When Sr2MgWO6 [I4/m] is calculated with DFT-PBE (remark: without LO-TO splitting), the highest optical phonon frequency at Γ is 812 cm-1. In the lab, it shows a highest zone-centre phonon of 857 cm⁻¹ (powder, Raman). When CuPt-ordered InGaSb2 (ε_biax = +1% in the (0001) plane) is calculated with DFT (LDA) (remark: without LO-TO splitting), the highest optical phonon frequency at Γ is 206 cm-1. We ran DFT-PBEsol on CoNiAl2 [P4/mmm] (ε_biax = +2.4% in the (100) plane) (remark: without LO-TO splitting) and found that its highest optical phonon frequency at Γ is 362 cm-1. We ran DFT-PBE on SnSiC2 [P6_3mc] (remark: without LO-TO splitting) and found that its highest optical phonon frequency at Γ is 857 cm-1. When CdZnSSe [P3m1] (ε_biax = -1% in the (0001) plane) is calculated with DFT-PBE (remark: without LO-TO splitting), the highest optical phonon frequency at Γ is 266 cm-1. We ran DFT-PBEsol on GeSiO4 [Pmn2_1] (shear strain of +1.5% between the [001] and [100] directions) (remark: without LO-TO splitting) and found that its highest optical phonon frequency at Γ is 894 cm-1. We ran SevenNet-l3i5 (machine-learned potential) on AgScF4 [R-3m] (remark: without LO-TO splitting) and found that its highest optical phonon frequency at Γ is 456 cm-1. We ran MACE-MPA-0 (machine-learned potential) on Cu3Au3Sn2 [P-6m2] (remark: without LO-TO splitting) and found that its highest optical phonon frequency at Γ is 164 cm-1. When Sn5Ge6Si3 [R3m] is calculated with GFN1-xTB (tight binding) (remark: without LO-TO splitting), the highest optical phonon frequency at Γ is 365 cm-1. When CdCl2-type NiCl2 [R-3m] (+2% biaxial strain in the (0001) plane, other dimensions held) is calculated with rev-vdW-DF2 (remark: without LO-TO splitting), the highest optical phonon frequency at Γ is 254 cm-1. When delta-TiN is calculated with DFT-PBEsol (remark: without LO-TO splitting), the highest optical phonon frequency at Γ is 536 cm-1. When HgZn3Se2Te2 [Pmm2] is calculated with PET-MAD-S 1.6+D3(BJ) (machine-learned potential) (remark: without LO-TO splitting), the highest optical phonon frequency at Γ is 216 cm-1.